Zn<sub>2</sub>SiO<sub>4</sub> (zinc orthosilicate) [I-42d] was studied in first-order quasi-harmonic phonons in HSE06 (with r²SCAN's k-mesh correction), where its volume at 300 K with vibrations by HSE06 equals 11.51 Å³ per atom and its share of the positive part of the expansion at 300 K that modes with a negative Grüneisen parameter cancel, by HSE06 equals 30 %. Experimentally, Zn2SiO4 (R-3) has a volume of 12.46 Å³/atom (diffraction).